At the DFT-HSE06 level, Zn$_4$CdS$_3$Te$_2$ [Imm2] shows a computed band gap of 1.58 eV.
At the r²SCAN-L level, L12 Pt$_3$V (+3% equibiaxial strain in (001)) shows a computed band gap of 0.00 eV.
According to DFT-HSE06, In4BP5 [R3m] (remark: doubtful) has a computed band gap of 0.37 eV.
According to DFT-r2SCAN, InNaCs$_2$Cl$_6$ [Fm-3m] has a computed band gap of 3.73 eV. As measured, it has an optical gap of 4.9 eV (powder, UV-vis absorption).
At the DD-PBE0 level, CBr$_4$ [Fdd2] shows a computed band gap of 5.13 eV.
According to DD-PBE0, Cl [C2/m] has a computed band gap of 4.61 eV.
According to DFT-PBEsol, Ta2CrOs [P4/mmm] has a computed band gap of 0.00 eV.
According to DFT-PBEsol, CuNiLa$_2$Ge$_2$ [P-6m2] (-1% equibiaxial strain in (0001)) has a computed band gap of 0.00 eV.
At the HISS+SOC level, BiCu$_2$Mg$_2$Sb [P-4m2] shows a computed band gap of 0.00 eV.
At the DFT-r2SCAN level, GaInCu$_2$S$_4$ [I-42m] (pressure: 1.5 GPa) shows a computed band gap of 0.68 eV.
At the DFT-PBEsol level, MnGaLi$_2$Se$_4$ [P2/m] (ferromagnetic (100) planes stacked antiferromagnetically) shows a computed band gap of 0.00 eV.
At the DFT-r2SCAN level, Zn$_2$Ir$_2$TiScMg$_2$ [P-4m2] shows a computed band gap of 0.00 eV.
At the HSE06+D3(BJ) level, 2H-NbTe$_2$ shows a computed band gap of 0.00 eV. Measurements on NbTe2 (C2/m) find a band gap of 0 eV (a metal, no gap).
According to DFT-HSE06, Mg2RhAl3 [R-3m] (at 10 GPa) has a computed band gap of 0.00 eV.
According to DD-r²SCANH, Al$_3$InSTe$_5$ [Cm] has a computed band gap of 1.77 eV.
At the DFT-r2SCAN level, Cu$_2$LuSi [Cmcm] (-1% equibiaxial strain in (100)) shows a computed band gap of 0.00 eV.
According to PBEsol+DMFT, cubic BaFeO3 [Pm-3m] (+2.4% uniaxial strain along [111]) has a computed band gap of 0.00 eV.
According to PBEsol+D3(BJ), Sn$_2$CaS$_3$ [P-3m1] (pressure: 3 GPa) (remark: doubtful: the gap is so narrow that the bands may be crossed or inverted) has a computed band gap of 0.10 eV.
According to B3LYP, tetragonal rutile SnO$_2$ has a computed band gap of 3.18 eV. Measurements on it find a band gap of 3.54 eV (rutile, 298 K, direct).
At the DFT-HSE06 level, InBiCa$_2$S$_5$ [Cmc2$_1$] (pressure: 6 GPa) shows a computed band gap of 2.39 eV.
At the LDA+U+SOC level, In$_5$RhLu [P4/mmm] shows a computed band gap of 0.00 eV.
According to DFT-r2SCAN, ordered MnGaAl0.5In0.5 [Pmm2, #25] (ordered Pmm2 structure with 100% unlike-atom pairs) has a computed band gap of 0.00 eV.
According to DFT-HSE06, PtMoNb$_2$ [P4/mmm] has a computed band gap of 0.00 eV.
At the OFR2 level, Ag [Im-3m] (+2.4% uniaxial strain along [001]) shows a computed band gap of 0.00 eV. Measurements on unstrained Ag (phase not stated) find a band gap of 0 eV (a metal, no gap).